Calculated properties

Within PET-OMat-S (machine-learned potential), monoclinic AlB$_{5}$P$_{5}$As in Pm (ε = +2% along [010], all other strain components zero) is found to have an elastic strain energy of 3.780 meV/atom and a tension-positive uniaxial stress of 4.481 GPa.
rhombohedral GaIn$_{2}$B$_{6}$ in R$\bar{3}$m was studied in PET-OMat-S (machine-learned potential), where its ΔE$_{f}$ equals 0.52 eV per atom.
ZnWO4 in I41/a was studied in rVV10 (remark: without LO-TO splitting), where its ω$_{max}$(Γ) equals 853 cm-1. When ZnWO4 (P2/c) is measured, the highest zone-centre phonon is 906 cm⁻¹ (Raman spectroscopy).
orthorhombic B$_{2}$PAs in Pmc2$_{1}$ (ε$_{biax}$ = +2.4% in the (001) plane) was studied in r2SCAN-L, where its V/N equals 13.3 Å3/atom.
Within MACE-MPA-0 (machine-learned potential), cubic PbMn$_{4}$Nb in F$\bar{4}$3m is found to have a K$_{0}$ of 160 GPa.
Within MS0, tetragonal RuMnYP$_{2}$ in I$\bar{4}$m2 is found to have a V/N of 14.8 Å3/atom.
Within rVV10, O1-NiO2 in P-3m1 (remark: doubtful: it relaxed to a cell whose proportions differ from the given one's by over 8%; without LO-TO splitting) is found to have an ω$_{max}$(Γ) of 617 cm-1.
Within r2SCAN+D3(BJ)-ATM, rhombohedral BiCd$_{2}$ScO$_{6}$ in R3 is found to have a ΔE$_{f}$ of -1.85 eV per atom.
trigonal SnHf$_{2}$Pb$_{3}$O$_{9}$ in P3m1 was studied in DFT-PBEsol, where its V/N equals 14.1 Å3/atom.
rhombohedral ZnHg$_{2}$Cd$_{2}$S$_{5}$ in R3m (ε$_{biax}$ = +1.5% in the (0001) plane) was studied in DFT (r2SCAN), where its minimum optical phonon frequency ω$_{min}$ at the Γ point (imaginary modes negative) equals 19.63 cm-1.
Within PET-OMat-S+D3(BJ) (machine-learned potential), CuAlCOCl4 in P-1 (+1% uniaxial strain along [100], other dimensions held) (remark: without LO-TO splitting) is found to have an ω$_{max}$(Γ) of 2123 cm-1.
MgLu3O in Pm-3m (+1% biaxial strain in the (111) plane) was studied in PET-OMAD-S (machine-learned potential) (remark: without LO-TO splitting), where its ω$_{max}$(Γ) equals 348 cm-1.
orthorhombic WV in Amm2 was studied in DFT-PBEsol (remark: doubtful), where its near-Fermi-level density of states (DOS, window half-width ≈ 0.2 eV) equals 0.905 states/eV per atom.
Within DFT (r2SCAN), MgHgSi2P4 in I-4 is found to have an electron band mass of 0.27 m₀.
HgTlAlSeTe3 in P1 was studied in hybrid DFT (HSE06), where its density equals 6.418 g/cc, its average distance from each atom to its closest neighbor equals 2.595 Å, its a-axis lattice constant equals 6.107 Å, its unit-cell parameter b equals 6.130 Å, its c lattice constant equals 7.498 Å and its average Hg-site bond length (4 nearest neighbors) equals 2.809 Å.
Cs2Pb2I2Cl3Br in Amm2 (+5.4% shear strain between [100] and [001]) was studied in DFT (r2SCAN), where its minimum optical phonon frequency ω$_{min}$ at the Γ point (imaginary modes negative) equals 13.60 cm-1.
rhombohedral AlGa$_{3}$P$_{3}$Sb in R3m was studied in GAM (remark: without LO-TO splitting), where its ω$_{max}$(Γ) equals 382 cm-1.
Within hybrid DFT (HSE06), rhombohedral Pt$_{3}$Ba$_{2}$ in R$\bar{3}$m is found to have a calculated E$_{gap}$ of 0.00 eV.
Within DFT (r2SCAN), Ga2Al3P2Sb3 in R3m (remark: without LO-TO splitting) is found to have an ω$_{max}$(Γ) of 386 cm-1.
Within PBEsol on HSE06 bands with spin–orbit coupling, tetragonal Mg$_{2}$SSe in P$\bar{4}$m2 (remark: doubtful) is found to have a direction-averaged μ$_{e}$ at room temperature of 239.0 cm² V⁻¹ s⁻¹, an in-plane (basal) electron mobility at room temperature of 236.8 cm² V⁻¹ s⁻¹, a μ$_{e}$,∥c (300 K) of 243.6 cm² V⁻¹ s⁻¹, an electron mobility parallel to the applied stress at room temperature of 243.6 cm² V⁻¹ s⁻¹, an average electron mobility perpendicular to the stress at room temperature of 236.8 cm² V⁻¹ s⁻¹ and a μ$_{p}$ at room temperature (isotropic average) of 14.50 cm² V⁻¹ s⁻¹.
Within DFT (r2SCAN), CdZnSn2SbP3 in P1 (at 8 GPa) is found to have an a-axis lattice constant of 5.717 Å, a unit-cell parameter b of 5.760 Å, a c lattice constant of 6.964 Å, a density of 5.563 g/cc, an average distance from each atom to its closest neighbor of 2.393 Å and an average Sn-site bond length (4 nearest neighbors) of 2.529 Å.
cubic ScSrBaAsO$_{6}$ in F$\bar{4}$3m was studied in r2SCAN+D3(BJ)-ATM (remark: doubtful), where its orientationally averaged effective hole mass (harmonic average) equals 1.243 m₀.
Within OFR2, NiAs-type beryllium telluride is found to have a V/N of 19.1 Å3/atom.
hcp indium metal was studied in DFT (r2SCAN), where its near-Fermi-level density of states (DOS, window half-width ≈ 0.2 eV) equals 0.463 states/eV per atom and its avg. Fermi velocity v$_{F}$ equals 14.01 10⁵ m/s.